DFT results

| Compound | Symmetry | Case | Theory | Remark | Calculated bandgap energy [eV] | measured |
|---|---|---|---|---|---|---|
| HfTiO4 | Pc | - | GW (G0W0@PBE) | - | 4.69 | HfTiO4 (orthorhombic, Pbcn): optical gap = 3.42 eV (film, annealed, indirect allowed transition, XPS Hf:Ti 0.38:0.62, optical absorption) |
| wurtzite GaAs | - | (10-10) face, 3.5 Å film | PBEsol | - | 1.73 | bulk GaAs (phase not stated): band gap = 1.43 eV (E0 gap) |
| low cristobalite (SiO2) | - | (100) face, 12.6 Å film | HSE06@PBE | - | 4.39 | bulk SiO2 (quartz, P3121): band gap = 9.0 eV (approximate) |
| HfC | - | film, in (110) orientation,, about 14 Å thick | PBEsol | - | 0.00 | - |
| Pt2GeSi | - | film, in (001) orientation,, about 11 Å thick (on the ordered crystal's own axes), with Pb for the outermost Si | HSEsol | - | 0.00 | - |
| AlTaO4 | C2/m | - | HSE06 | - | 5.76 | - |
| scheelite-type SrMoO4 | I4_1/a | (001) face, 9.1 Å film | PBE | - | 3.67 | - |
| NaTl-type LiAl | - | (110) face, 20.2 Å film | r²SCAN+D3(BJ) | - | 0.00 | bulk LiAl (NaTl type, Fd-3m): band gap = 0 eV (metallic, no gap) |
| ZrTi3N4 | C2/m | - | r2SCAN | - | 0.00 | - |
| AgInSn | P3m1 | (11-20) surface, 3.5 Å film | r2SCAN | - | 0.00 | - |
| WTeSe | Pm | two-dimensional (2D) nanosheet, 3 layers | r²SCAN+rVV10 | - | 0.00 | - |
| CdHgSTe | R3m | (11-20) face, 6.7 Å film | HSE06+D3(BJ)-ATM | - | 1.72 | - |
| TaB | - | film, in (001) orientation,, about 8 Å thick, with Mo for the outermost Ta | RPBE | - | 0.00 | - |
| Rb4PtPdC4 | P-3m1 | (11-20) face, 8.0 Å film | PBE0@PBE | - | 2.36 | - |
| RbLaCl4 | R-3m | (11-20) face, 5.1 Å film | PBE0@PBE | doubtful | 8.69 | - |
| diamond cubic Si | Fd-3m | - | HSE06 | - | 1.17 | band gap = 1.12 eV (diamond structure) |
| Sc3GaN4 | C2/m | - | PBEsol0 | - | 2.31 | - |
| MnP-type PtSi | - | (001) face, 9.0 Å film | RPBE | - | 0.00 | bulk PtSi (B31, Pnma): band gap = 0 eV (a metal, no gap) |
| Li2AgBr3 | C2/m | (010) face, 18.0 Å film | PBE+D3(BJ) | - | 2.44 | - |
| HfZrGeSiO8 | Pm | - | GW (G0W0@PBE) | - | 4.37 | - |
| GaAl4As5 | Imm2 | (010) face, 10.1 Å film | HSE06@PBE | - | 1.37 | - |
| zinc-blende InP | F-43m | - | PBEsol | - | 0.35 | band gap = 1.34 eV (zinc blende, 300 K) |
| cubic Ti2C | - | (001) face, 6.4 Å film | LDA | - | 0.00 | - |
| PtAuSn8 | C222 | (100) surface, 12.9 Å film | WC | - | 0.00 | - |
| ZrNi | - | film, in (010) orientation,, about 15 Å thick, with Ti for the outermost Zr | PBE | - | 0.00 | - |
| InAlGaSe2S | - | sheet | r²SCAN+rVV10 | - | 2.34 | - |
| MgZn2Si3N6 | P31m | - | HSE06+D3(BJ) | - | 2.18 | - |
| Cu2GaAlO4 | P-3m1 | (11-20) face, 4.4 Å film | PBE | - | 0.82 | bulk CuAl0.5Ga0.5O2 (alloy, R-3m): band gap = 2.84 eV (optical absorption) |
| wurtzite AlP | P6_3mc | (10-10) face, 16.7 Å film | HSE06@PBE | - | 2.57 | bulk AlP (F-43m): band gap = 2.45 eV (300 K, indirect) |
| CdZnS2 | - | film, in (11-20) orientation,, about 8 Å thick (on the ordered crystal's own axes), with Te for the outermost S | WC | - | 2.15 | - |
| SiGe | P6_3mc | (10-10) face, 6.8 Å film, hydrogen-capped | HSE06@PBE | - | 1.67 | Si0.5Ge0.5 (alloy, amorphous): optical gap = 1.45 eV (film, hydrogenated a-Si,Ge:H, about 50 at.% Ge, glow discharge, Tauc plot) |
| GeSb2Te4 | R3m | - | HSE06 | - | 0.46 | - |